r2SCAN predicts that hafnium titanate [P2$_{1}$/c] has a mean atomic volume of 11 Å3/atom.
PBE gives Hf$_{2}$ZrNbN$_{4}$ [P2/m] ((001) biaxial strain, ε = -1.2%) a mean atomic volume of 11 Å3/atom.
PBE+U gives Gd4Co2In5 [P2/m] a total magnetic moment per atom of 2.5 μB/atom.
PBEsol predicts that hafnium silicate [Cmmm] has a bulk modulus of 259 GPa.
rev-vdW-DF2 predicts that RbPb₂AsBr₂ [P6̄m2, no. 187] has a mean atomic volume of 35 Å3/atom.
PBE predicts that SnGe$_{2}$Se$_{3}$ [Cm] ((001) biaxial strain, ε = +1.6%) has a lattice constant a of 18.34 Å, a b of 4.131 Å, a c of 4.174 Å, a theoretical density of 5.366 g/cm3, a mean distance to the closest neighbouring atom of 2.688 Å and a smallest first-neighbour distance of selenium of 2.607 Å.
PBE0 predicts that In$_{2}$GaAs$_{3}$ [I$\bar{4}$m2] has a calculated E$_{g}$ of 1.1 eV.
rSCAN predicts that HgZnSSe [R3m] (remark: doubtful: it includes the strain energy of another functional's geometry) has a formation energy per atom of -0.6 eV per atom.
LDA gives HfZrSn$_{2}$S$_{8}$ [P3m1] a CBM effective mass of 0.55 m_0.
r2SCAN predicts that K$_{2}$Li$_{8}$TaNbO$_{10}$ [P1] ((010) biaxial strain, ε = -0.8%) has an orientationally averaged effective hole mass (harmonic average) of 2.041 m_0.
r²SCAN+D3(BJ) predicts that alpha-BiI [C2/m] has a smallest first-neighbour distance of bismuth of 3.028 Å and a longest Bi bond length in the first coordination shell of 3.126 Å.
PBE gives dolomite-type CaB$_{2}$SnO$_{6}$ a mean atomic volume of 11 Å3/atom. As measured, it has a volume of 10.96 Å³/atom (diffraction).